How well do first-principles methods describe Li2PtH6 (Fm-3m)?

Lattice constant a
- lab: 6.768 Å (295 K, powder X-ray diffraction)
- calculated, r2SCAN: 6.691 Å
- calculated, HSE06: 6.662 Å